{"formula": "Ti2AlC", "sg": "R-3m", "xc": "PBEsol", "volume per atom [Å³ per atom]": 13.7}
{"formula": "ordered Mg0.5Cd0.5SiS3", "sg": "R3", "xc": "r²SCAN", "volume per atom [Å³ per atom]": 18.4}
{"formula": "Mg6RhAg", "sg": "I4/mmm", "xc": "PBEsol", "volume per atom [Å³ per atom]": 19.0}
{"formula": "Rb4TlF5", "sg": "I4", "xc": "PBEsol", "volume per atom [Å³ per atom]": 21.9}
{"formula": "BaAu2BP", "sg": "I4mm", "xc": "SevenNet-l3i5 (machine-learned potential)", "remark": "doubtful: it relaxed to a cell whose proportions differ from the given one's by over 8%", "volume per atom [Å³ per atom]": 22.4}
{"formula": "K3BP2", "sg": "C2/c", "xc": "WC", "volume per atom [Å³ per atom]": 28.0, "expt.": "volume = 29.20 Å³/atom (diffraction)"}
{"formula": "TiTaNbC3", "sg": "Imm2", "xc": "HSE06", "volume per atom [Å³ per atom]": 10.7}
{"formula": "Pd4Zn2GaSn", "sg": "P4/mmm", "xc": "r²SCAN", "volume per atom [Å³ per atom]": 15.1}
{"formula": "ordered ScSb0.2P0.8", "sg": "Immm", "xc": "HSE06", "volume per atom [Å³ per atom]": 20.0}
{"formula": "ordered Zn0.25Cd0.75Se", "sg": "P-43m", "xc": "HSE06", "volume per atom [Å³ per atom]": 27.4}
{"formula": "Fe2Co3Sn", "sg": "P-3m1", "xc": "r²SCAN", "volume per atom [Å³ per atom]": 12.7}
{"formula": "Pt2IrZn", "sg": "Cmmm", "xc": "PBEsol", "volume per atom [Å³ per atom]": 14.3}
{"formula": "TiNbC", "sg": "R3m", "xc": "PET-OMAD-S (machine-learned potential)", "volume per atom [Å³ per atom]": 13.4}
{"formula": "TiVGe", "sg": "I4/mmm", "xc": "HSEsol", "volume per atom [Å³ per atom]": 14.4}
{"formula": "B2 LiPd", "xc": "PBEsol", "volume per atom [Å³ per atom]": 12.7, "expt.": "volume = 13.31 Å³/atom (diffraction)"}
{"formula": "TiMoSi2", "sg": "Pmm2", "xc": "MS1", "volume per atom [Å³ per atom]": 14.5}
{"formula": "ordered Mg0.25Zn0.75Se", "sg": "P-43m", "xc": "HSE06", "volume per atom [Å³ per atom]": 23.9}
{"formula": "HfTi4ZrN6", "sg": "P4/mmm", "xc": "PET-OMAD-S (machine-learned potential)", "volume per atom [Å³ per atom]": 10.2}
{"formula": "SrLaNb2O6", "sg": "I-42m", "xc": "r2SCAN-L", "volume per atom [Å³ per atom]": 13.2}
{"formula": "ordered Fe3Al0.5Ga0.5Si2", "sg": "I4/mmm", "case": "-1.5% uniaxial deformation along [001]", "xc": "r²SCAN", "volume per atom [Å³ per atom]": 10.5}
{"formula": "Cs4Si2As3P", "sg": "Cm", "xc": "PBEsol", "volume per atom [Å³ per atom]": 34.0}
{"formula": "NaIH6", "sg": "R-3m", "xc": "PBEsol+SOC", "volume per atom [Å³ per atom]": 18.7}
{"formula": "calcium metavanadate", "sg": "C2/m", "xc": "r²SCAN", "volume per atom [Å³ per atom]": 14.2}
{"formula": "YCoAl5", "sg": "P4/mmm", "xc": "PBEsol", "volume per atom [Å³ per atom]": 16.8}
{"formula": "Ti2NbMg", "sg": "P4/mmm", "xc": "r2SCAN+D3(BJ)-ATM", "volume per atom [Å³ per atom]": 18.3}
{"formula": "SrAuSi3", "sg": "Fmm2", "xc": "HSE12+SOC", "volume per atom [Å³ per atom]": 19.2}
{"formula": "Ag2CuAl", "sg": "P4/mmm", "xc": "r2SCAN+SOC", "volume per atom [Å³ per atom]": 15.1}
{"formula": "TaMo5", "sg": "Cmmm", "xc": "SevenNet-l3i5 (machine-learned potential)", "volume per atom [Å³ per atom]": 16.2}
{"formula": "K2NaIrH6", "sg": "Fm-3m", "xc": "r2SCAN+D3(BJ)", "volume per atom [Å³ per atom]": 12.5}
{"formula": "TaNbGe2Si2", "sg": "Amm2", "xc": "PET-MAD-S 1.6 (machine-learned potential)", "volume per atom [Å³ per atom]": 15.3}
{"formula": "Nb3CoAl3Si2", "sg": "P-62m", "xc": "r²SCAN", "volume per atom [Å³ per atom]": 14.6}
{"formula": "KSr2Nb3O10", "sg": "P4/mmm", "xc": "r2SCAN+D3(BJ)-ATM", "volume per atom [Å³ per atom]": 14.5}